compound  space group  case  method  result  measured
Ti₂MoC₂N  No. 194  -  isotropic Eliashberg theory in PBEsol  isotropic Migdal–Eliashberg critical temperature 13.7 K  -
LuNi₂B₂C  No. 139  -  isotropic Eliashberg theory in PBEsol  isotropic Migdal–Eliashberg critical temperature 9.9 K  superconducting temperature 16.5 K (single crystal)
rock salt ScS  -  spin-orbit: if heavy  isotropic Eliashberg theory in r2SCAN  isotropic Migdal–Eliashberg critical temperature 8.2 K  superconducting temperature 4.8 K (by specific heat, on a polycrystal)
ordered YSe₀.₇₅S₀.₂₅  No. 139  -  isotropic Eliashberg theory in PBEsol  isotropic Migdal–Eliashberg critical temperature 3.9 K  -
CuSiTe₂  No. 156  spin-orbit: if heavy  Eliashberg theory (on r2SCAN's linear response, with PBEsol's spin-orbit correction)  isotropic Migdal–Eliashberg critical temperature 0.8 K; anisotropic Eliashberg Tc with the r2SCAN functional (incl. SOC correction, if any) 0.9 K; dimensionless e-ph coupling constant 0.49; α²F-weighted log-average phonon energy from r2SCAN, including any correction for SOC 11.9 meV; Sommerfeld constant from r2SCAN with any spin-orbit coupling correction included 5.10 mJ/(mol K²); intrinsic London penetration depth from r²SCAN, with any correction for spin-orbit coupling 60 nm  -
Sc₃O₂S₂  No. 166  -  isotropic Eliashberg theory in PBEsol  isotropic Migdal–Eliashberg critical temperature 20.7 K  -
Ti2V3C5  R-3m  -  isotropic Eliashberg theory in PBEsol  isotropic Migdal–Eliashberg critical temperature 11.5 K  -
Ti3Ru3AsP2  P3  spin-orbit: if heavy  isotropic Eliashberg theory in r2SCAN  isotropic Migdal–Eliashberg critical temperature 24.6 K  -
Sc2Mo2C3  C2/m  spin-orbit: if heavy  isotropic Eliashberg theory in r2SCAN  isotropic Migdal–Eliashberg critical temperature 0.0 K  -
Mg₇B₁₀O₂  No. 166  spin-orbit: if heavy  isotropic Eliashberg theory in r2SCAN  isotropic Migdal–Eliashberg critical temperature 13.2 K  -
Nb₆InSi  No. 210  -  isotropic Eliashberg theory in r2SCAN  isotropic Migdal–Eliashberg critical temperature 21.9 K  -
ordered In₀.₅Ga₀.₅Pb  No. 13  -  isotropic Eliashberg theory in PBEsol  isotropic Migdal–Eliashberg critical temperature 5.0 K  -
NbC  P63/mmc  -  isotropic Eliashberg theory in r2SCAN  isotropic Migdal–Eliashberg critical temperature 11.7 K  NbC (NaCl type, Fm-3m): superconducting temperature 10.1 K
ordered Ba₀.₇₅Sr₀.₂₅Si₂  No. 164  -  isotropic Eliashberg theory in PBEsol  isotropic Migdal–Eliashberg critical temperature 0.0 K  -
Th₄CSe₃  No. 166  -  isotropic Eliashberg theory in PBEsol  isotropic Migdal–Eliashberg critical temperature 0.2 K  -
Zr₃Nb₄Zn₂  No. 139  spin-orbit: if heavy  isotropic Eliashberg theory in r2SCAN  isotropic Migdal–Eliashberg critical temperature 7.8 K  -
ZrMoGe  No. 64  -  isotropic Eliashberg theory in r2SCAN  isotropic Migdal–Eliashberg critical temperature 5.6 K  -
V₅SiC₂  No. 140  -  isotropic Eliashberg theory in r2SCAN  isotropic Migdal–Eliashberg critical temperature 0.0 K  -
Zr₇N₆H₂  No. 166  -  isotropic Eliashberg theory in PBEsol  isotropic Migdal–Eliashberg critical temperature 3.3 K  -
ZnGaAl  No. 156  -  isotropic Eliashberg theory in r2SCAN  isotropic Migdal–Eliashberg critical temperature 3.9 K  -
Nb₄MoGaAl₂  No. 140  -  isotropic Eliashberg theory in r2SCAN  isotropic Migdal–Eliashberg critical temperature 0.7 K  -
TiNb2  P-3m1  spin-orbit: if heavy  isotropic Eliashberg theory in r2SCAN  isotropic Migdal–Eliashberg critical temperature 17.5 K  TiNb2 (Im-3m): superconducting temperature 9.3 K
Sn₆GeAs₇  No. 148  spin-orbit: if heavy  Eliashberg theory (on r2SCAN's linear response, with PBEsol's spin-orbit correction)  isotropic Migdal–Eliashberg critical temperature 3.7 K; anisotropic Eliashberg Tc with the r2SCAN functional (incl. SOC correction, if any) 3.7 K; dimensionless e-ph coupling constant 0.74; α²F-weighted log-average phonon energy from r2SCAN, including any correction for SOC 11.1 meV; Sommerfeld constant from r2SCAN with any spin-orbit coupling correction included 17.56 mJ/(mol K²); intrinsic London penetration depth from r²SCAN, with any correction for spin-orbit coupling 34 nm  -
Nb₂B₂C  No. 166  -  isotropic Eliashberg theory in PBEsol  isotropic Migdal–Eliashberg critical temperature 12.2 K  -
Ge₂Te₃  No. 164  spin-orbit: if heavy  Eliashberg theory (on r2SCAN's linear response, with PBEsol's spin-orbit correction)  isotropic Migdal–Eliashberg critical temperature 3.0 K; anisotropic Eliashberg Tc with the r2SCAN functional (incl. SOC correction, if any) 3.0 K; dimensionless e-ph coupling constant 0.78; α²F-weighted log-average phonon energy from r2SCAN, including any correction for SOC 7.7 meV; Sommerfeld constant from r2SCAN with any spin-orbit coupling correction included 9.98 mJ/(mol K²); intrinsic London penetration depth from r²SCAN, with any correction for spin-orbit coupling 61 nm  -
AgGaAl  No. 216  spin-orbit: if heavy  isotropic Eliashberg theory in r2SCAN  isotropic Migdal–Eliashberg critical temperature 2.3 K  -
HfTi₂TaN₄  No. 164  -  isotropic Eliashberg theory in r2SCAN  isotropic Migdal–Eliashberg critical temperature 3.9 K  -
Zr₄Tc  No. 87  spin-orbit: if heavy  isotropic Eliashberg theory in r2SCAN  isotropic Migdal–Eliashberg critical temperature 4.4 K  -
HfNb4Mo  P-3m1  spin-orbit: if heavy  Eliashberg theory (on r2SCAN's linear response, with PBEsol's spin-orbit correction)  isotropic Migdal–Eliashberg critical temperature 13.5 K; anisotropic Eliashberg Tc with the r2SCAN functional (incl. SOC correction, if any) 13.9 K; dimensionless e-ph coupling constant 1.28; α²F-weighted log-average phonon energy from r2SCAN, including any correction for SOC 12.8 meV; Sommerfeld constant from r2SCAN with any spin-orbit coupling correction included 41.89 mJ/(mol K²); intrinsic London penetration depth from r²SCAN, with any correction for spin-orbit coupling 49 nm  -
V₃SiC  No. 63  spin-orbit: if heavy  isotropic Eliashberg theory in r2SCAN  isotropic Migdal–Eliashberg critical temperature 0.8 K  -
Ba₃Nb₄O₁₂  No. 229  -  isotropic Eliashberg theory in r2SCAN  isotropic Migdal–Eliashberg critical temperature 0.0 K  -
Nb₄C₃N  No. 221  -  isotropic Eliashberg theory in PBEsol  isotropic Migdal–Eliashberg critical temperature 19.5 K  -